DFT results

* Ir6CdAl5 [Cmmm]: PET-MAD-S 1.6 (machine-learned potential) formation energy -0.81 eV per atom
* ordered Ba0.25Sr0.75O2 [Fmmm]: r2SCAN theoretical smallest direct gap 2.611 eV
* Pb8Cd2SeS5Te4 [Cm]: MACE-MPA-0 (machine-learned potential) formation energy -0.46 eV per atom
* CaPd5AlGa [Cmcm]: r2SCAN lattice constant a 5.847 Å, lattice constant b 14.79 Å, lattice constant c 5.858 Å, density 8.768 g/cm³, mean distance to the nearest neighbour 2.649 Å
* YLuCu4O8 [I-4]: PBEsol volume 10.6 Å³ per atom
* Fr2TiH6 [P-3m1]: r2SCAN elastic constant C13 6.73 GPa, elastic constant C33 15.15 GPa, elastic constant C44 8.28 GPa, Poisson's ratio (Hill average) 0.251, longitudinal speed of sound in a polycrystal 2.247 km/s, transverse speed of sound in a polycrystal 1.295 km/s
* AuCuGaAl [F-43m], lattice parameters set to NiCuGaAl values: LDA density of states within about 0.2 eV of the Fermi level 0.298 states/eV per atom, mean Fermi velocity 7.379 10⁵ m/s
* Na2LiSbSe4 [I-4]: PET-OMat-S (machine-learned potential) volume 28.8 Å³ per atom
* Li2SnP2 [P-3m1]: LAK theoretical band gap 0.38 eV
* CaYCu4 [F-43m]: PBEsol Poisson's ratio (Hill average) 0.322, longitudinal speed of sound in a polycrystal 4.512 km/s, transverse speed of sound in a polycrystal 2.313 km/s, elastic Debye temperature 302.9 K
* Sr2YRuO6 [P4/mmm]: MVS largest spin moment on one atom 2.099 μB [measured: Sr2YRuO6 (P21/c): ordered moment = 1.96 μB (powder, for Ru, neutron diffraction)]
* stibnite Sb2S3, +0.75% biaxial strain parallel to (100): rev-vdW-DF2 volume 24.4 Å³ per atom [measured: unstrained Sb2S3 (Pnma): volume = 24.33 Å³/atom (225 K, diffraction)]
* Hg2BeSTe2 [I-4m2]: PBEsol lowest optical phonon at the zone centre (negative if imaginary) 27.09 cm⁻¹
* monoclinic BaBiO3 [C2/m]: rSCAN (remark: doubtful: it includes the strain energy of another functional's geometry) formation energy -2.04 eV per atom
* Ta2TiMo5 [I4/mmm]: PET-MAD-S 1.6 (machine-learned potential) (remark: without LO-TO splitting) highest zone-center phonon frequency 262 cm⁻¹
* ordered AlP0.2Sb0.8 [I-4], at 3 GPa: HSE06 theoretical band gap 1.70 eV